How well do first-principles methods describe HfTe4Cl6 (P-1)?

Volume
- calculated, rev-vdW-DF2: 30.49 Å³/atom
- calculated, r2SCAN+rVV10: 30.49 Å³/atom
- calculated, r2SCAN+D4: 31.26 Å³/atom
- experiment: 30.88 Å³/atom (diffraction)